First-principles data

kyanite (Al2SiO5) (P-1)
functional: HSE06
atomic volume: 9.2 Å³/atom
lab value: volume 9.13 Å³/atom (diffraction)